Simulation summary

formula & space group & case & method & remark & volume per atom [Å^3/atom] & experimental value \\
\hline
CaWO4 & I41/a & - & DFT (PBE) & - & 14 & volume = 13.02 Å³/atom (298 K, diffraction) \\
titanium(IV) oxide (TiO$_2$) & Fd$\bar{3}$m & +0.75% equibiaxial strain in (001) & DFT-LDA & - & 24 & unstrained TiO2 (P42/mnm): volume = 10.39 Å³/atom (diffraction) \\
ZnBiF6 & R-3 & - & DFT (PBEsol) & - & 16 & - \\
RuBiO$_3$ & R3c & -1.2% equibiaxial strain in (0001) & DFT (PBE) & - & 12 & - \\
NbHfCN & P4/mmm & - & PBE+rVV10L & - & 12 & - \\
rutile germanium(IV) oxide & P4$_2$/mnm & - & MACE-MPA-0 (machine-learned potential) & - & 10 & volume = 9.23 Å³/atom (diffraction) \\
Ni$_5$PtSi$_3$ & Amm2 & - & PET-OMat-S (machine-learned potential) & doubtful: it relaxed to a cell whose proportions differ from the given one's by over 8% & 12 & - \\
cadmium(II) telluride (CdTe) & - & ε_[001] = +3.6%, uniaxial & Stillinger-Weber (force field) & - & 35 & unstrained CdTe (F-43m): volume = 34.01 Å³/atom (diffraction) \\
Sn$_3$C$_2$Ge & Pm & - & DFT (PBE) & - & 20 & - \\
SrCaTi2O6 & I-42m & +0.5% uniaxial strain along [110] & CHGNet 0.3.0 (machine-learned potential) & - & 12 & - \\
SiO2 & P6422 & - & Vashishta (force field) & - & 13 & volume = 13.23 Å³/atom (diffraction) \\
bcc elemental iron & - & - & DFT (PBE) & - & 11 & volume = 11.78 Å³/atom (298 K, diffraction) \\
tetragonal calcium titanium trioxide perovskite & - & - & DFT (PBE) & - & 11 & volume = 11.76 Å³/atom (298 K, diffraction) \\
BaKI$_3$ & P4/mbm & - & DFT (PBE) & - & 56 & - \\
Zn$_2$CdMgO$_4$ & P3m1 & -1.5% equibiaxial strain in (0001) & PET-OMAD-S (machine-learned potential) & - & 13 & - \\
SrNa$_2$GeS$_4$ & I$\bar{4}$2m & ε_[001] = +1.5%, uniaxial & DFT (PBEsol) & - & 24 & unstrained SrNa2GeS4 (R3c): volume = 23.15 Å³/atom (296 K, diffraction) \\
nickel monogermanide (NiGe) & P6$_3$/mmc & - & DFT-LDA & - & 13 & NiGe (Pnma): volume = 13.40 Å³/atom (diffraction) \\
W$_5$TiN$_6$ & C2/m & - & PET-OMat-S (machine-learned potential) & - & 11 & - \\
Mg$_2$SSe & P$\bar{4}$m2 & -2% equibiaxial strain in (001) & DFT (PBE) & - & 25 & - \\
C15 Ni$_2$La & - & +0.5% equibiaxial strain in (110) & DFT (PBE) & - & 17 & unstrained Ni2La (Fd-3m): volume = 16.56 Å³/atom (diffraction) \\
PbCs$_2$F$_6$ & Fm$\bar{3}$m & - & r2SCAN meta-GGA & - & 22 & - \\
GaIn$_2$PAs$_2$ & Imm2 & +1.5% equibiaxial strain in (100) & MACE-MPA-0 (machine-learned potential) & - & 27 & - \\
InAgAsCl & P3m1 & - & BLYP & - & 31 & - \\
Nb$_5$TaC$_6$ & P$\bar{6}$ & -2% equibiaxial strain in (0001) & r2SCAN meta-GGA & - & 12 & - \\